DFT results

SevenNet-l3i5 (machine-learned potential) gives PtPdSi₂ (#11) (+1.5% shear strain between [010] and [001]) an energy relative to the unstrained structure of 0.369 meV per atom and a shear stress τ of 0.511 GPa. HSE06@PBE predicts that CuAu-ordered Ga₀.₅Al₀.₅As (-1.5% biaxial strain in the (001) plane, other dimensions held) has a calculated energy gap of 1.72 eV. AM05 predicts that Cd2SnS2Te (Imm2) has a calculated energy gap of 0.00 eV. PBE predicts that IrPt₂PdSi₄ (#6) has an average nearest-neighbor distance at the 10-coordinate Pd site of 2.698 Å. PET-OMAD-S (machine-learned potential) predicts that InGaBi2 (P3m1) (remark: without LO-TO splitting) has a highest phonon wavenumber at q = 0 (without LO–TO splitting) of 165 cm-1. PBE gives NaLiSi2 (Imm2) (at 6 GPa) a length of lattice vector a of 4.224 Å, a lattice parameter b of 6.849 Å, a c-axis lattice parameter of 5.536 Å, a crystal density of 1.785 g/cm³, a mean NN distance of 2.430 Å and a distance from sodium to the closest atom in its first coordination shell of 2.651 Å. WC predicts that CSi₃O₈ (#12) (remark: doubtful: it includes the strain energy of another functional's geometry) has a formation energy per atom of -1.82 eV per atom. SevenNet-l3i5 (machine-learned potential) predicts that Hf₃GeO₈ (#215) (+1% biaxial strain in the (111) plane) has an energy relative to the unstrained structure of 2.071 meV per atom and a mean in-plane stress σ∥ (positive = tensile) of 2.999 GPa. r²SCAN predicts that Cs₂VOF₅ (#63) has a maximum spin magnetic moment on a single atom of 0.000 μB. PBE0@PBE gives Tl₂CdSnTe₄ (#121) (+0.75% uniaxial strain along [110]) a calculated energy gap of 1.58 eV. HSE06@PBE gives SnZrSe₄ (#82) (+2% biaxial strain in the (001) plane) a calculated energy gap of 1.93 eV. In the lab, GaP0.5As0.5 (alloy, F-43m) shows a band gap of 2.05 eV. PBEsol predicts that CuPt-ordered GaP₀.₅As₀.₅ has a calculated energy gap of 0.95 eV. MACE-MPA-0 (machine-learned potential) gives Sr₂ZrRuO₆ (#123) a K0 of 156 GPa. HSE06@PBE gives PbSnP2 (R3m) (+3% biaxial strain in the (0001) plane) (remark: doubtful: the step to a band edge, which was taken from another method's bands, may not hold here) a calculated minimum vertical band gap of 0.649 eV. Measurements on FeSb2 (Pnnm) find a volume of 20.94 Å³/atom (diffraction). PBEsol gives iron diantimonide (#140) a volume of 18.6 Å³ per atom. SevenNet-l3i5 (machine-learned potential) gives ordered Sc₀.₂₅Ga₀.₅Al₀.₂₅N (#111) a formation energy per atom of -0.96 eV per atom. PBEsol gives LiAgP₂Se₆ (#5) a volume of 22.5 Å³ per atom. PBEsol gives ordered AlAs₀.₅Sb₀.₅ (#156) a K0 of 61 GPa. PET-OMAD-S (machine-learned potential) predicts that BeZn4S5 (I-4m2) (remark: without LO-TO splitting) has a highest phonon wavenumber at q = 0 (without LO–TO splitting) of 562 cm-1. PBE gives CaCu5-type lanthanum pentanickel a magnetization M of 0.19 μ_B/atom. PBE gives GeSi₂O₆ (#5) (+0.75% biaxial strain in the (001) plane) a volume of 13.8 Å³ per atom. PBEsol+D3(BJ) gives RbPbI₂Br (#47) (at 6 GPa) an average electron effective mass of 0.22 m_e. r²SCAN gives TaNbVC₂ (#160) (+0.75% uniaxial strain along [0001]) a density of states within about 0.2 eV of the Fermi energy of 0.374 states/eV per atom, an energy relative to the unstrained structure of 0.847 meV per atom and a uniaxial stress (tension positive) of 2.907 GPa. MACE-MPA-0 (machine-learned potential) predicts that Sr₂TiRuO₆ (#87) (+0.8% biaxial strain in the (001) plane) has a volume of 12.6 Å³ per atom. PET-OMat-S (machine-learned potential) gives PdNiSi₄ (#166) (remark: without LO-TO splitting) a highest phonon wavenumber at q = 0 (without LO–TO splitting) of 336 cm-1. As measured, unstrained HfO2 (phase not stated) has a band gap of 5.8 eV (approximate). HSE06@PBE predicts that hafnium oxide (#137) (+1.5% biaxial strain in the (110) plane) has a calculated energy gap of 6.46 eV. HSE03 predicts that an isolated sheet of ordered Hf₀.₅Zr₀.₅SSe (+1% biaxial strain in its plane) has a calculated energy gap of 1.32 eV. PBEsol predicts that monoclinic sodium hydroxide (-2% biaxial strain in the (001) plane) (remark: without LO-TO splitting) has a highest phonon wavenumber at q = 0 (without LO–TO splitting) of 3675 cm-1. PBEsol predicts that Mg2AsI (R3m) (+3% biaxial strain in the (0001) plane) (remark: without LO-TO splitting) has a highest phonon wavenumber at q = 0 (without LO–TO splitting) of 337 cm-1. Measurements on unstrained Mn0.5Cr0.5O2 (alloy, orthorhombically distorted rutile, CaCl2 type, Pnnm) find a saturation moment per atom of 0.107 μB. PBE gives CrMnO₄ (#65) (-2.25% uniaxial strain along [100]) a magnetization M of 0.16 μ_B/atom. LDA predicts that Ba₂OsGaO₆ (#225) (remark: not the ground state) has a maximum spin magnetic moment on a single atom of 1.550 μB. revPBE gives an isolated sheet of ordered Zr₀.₅Ti₀.₅BiBr (remark: doubtful) a magnetization M of 0.07 μ_B/atom.